1. Cd2GeSe4 [I-4]: r2SCAN calculated band gap 1.42 eV
2. SeO2Cl2 [Fdd2], under 4 GPa: MACE-MPA-0+D3(BJ) (machine-learned potential) cell volume per atom 18.9 A^3/atom
3. Cs2NaLi2Br5 [P1]: PBEsol me* 0.36 m₀
4. HfVSe2Te2 [P3m1], under 1.5 GPa: rev-vdW-DF2 total magnetic moment per atom 0.19 μB per atom
5. Pt4Ag3 [I4/mmm]: PBEsol D(E) averaged from about 0.2 eV below to about 0.2 eV above EF 1.032 states/eV per atom
6. MoSi2-type Ti2Pd [I4/mmm], uniaxially strained by +0.5% along [001]: LDA calculated band gap 0.00 eV
7. Zr2TiPd2Si3 [Cmc21]: r2SCAN+rVV10 cell volume per atom 16.1 A^3/atom
8. Sn [Cmcm], +3% biaxial strain in the (001) plane: HSE06 (remark: doubtful: the k-points may have missed a band edge, or a crossing of bands) calculated lowest direct bandgap 0.397 eV [expt.: unstrained Sn (Fd-3m): band gap = 0 eV (at an unstated temperature)]
9. Ba4Ru2SO7 [C2/m]: r2SCAN crystal density 6.476 g/cm^3, ⟨dNN⟩ 2.223 Å, lattice constant a 5.838 Å, b 13.58 Å, lattice parameter c 5.817 Å, conventional unit-cell parameter β 95.21 deg
10. ordered GeSe0.5Te0.5, sheet: r2SCAN ionization potential 4.35 eV
11. VMoAlGe3 [Cm]: r2SCAN D(E) averaged from about 0.4 eV below to about 0.4 eV above EF 0.476 states/eV per atom
12. CaAuP [I-4m2]: PBEsol crystal density 7.148 g/cm^3, ⟨dNN⟩ 2.602 Å, lattice constant a 4.117 Å, lattice parameter c 14.69 Å, mean bond length between the Ca site and its 12 nearest neighbours 3.173 Å
13. Na2CAs2 [I4/mmm]: PBEsol extinction coefficient κ (λ = 193 nm) 1.483
14. Sr2Ag2PSb [P-6m2], (10-10) biaxial strain, ε∥ = +4.5%, ε⊥ = 0: PBEsol calculated band gap 0.00 eV
15. In3Al2P4As [R3m]: HSE06 calculated band gap 1.63 eV
16. Ag2S3 [R-3m], at 2.5 GPa: r2SCAN+D3(BJ) D(E) averaged from about 0.2 eV below to about 0.2 eV above EF 0.419 states/eV per atom
17. Cu2Te (copper(I) telluride) [P2_1/c]: vdW-DF3-opt2 cell volume per atom 17.6 A^3/atom
18. C2H4N2Te2 [P21/c]: HSE06+D3 cell volume per atom 16.5 A^3/atom
19. VMoSi3C5 [P3m1], in the TaMoSi3C5 lattice: r2SCAN D(E) averaged from about 0.2 eV below to about 0.2 eV above EF 0.296 states/eV per atom
20. BaSrRu2O6 [Imm2]: LDA total magnetic moment per atom 0.27 μB per atom
21. MgZnLa2Al2 [Immm]: r2SCAN formation energy -0.32 eV atom⁻¹
22. Pd6NiBi [P4/mmm], uniaxially strained by -1% along [001]: PBEsol lattice constant a 3.993 Å, lattice parameter c 7.624 Å, crystal density 12.38 g/cm^3, ⟨dNN⟩ 2.706 Å, shortest Pd nearest-neighbour distance 2.667 Å, longest center-to-vertex distance in the Pd coordination polyhedron 2.857 Å
23. Ca3GeO5 [P-43m], (001) biaxial strain, ε∥ = -1.5%, ε⊥ = 0: HSE06 me* 0.42 m₀
24. YCuF6 [R-3]: DD-RSH-CAM calculated band gap 8.25 eV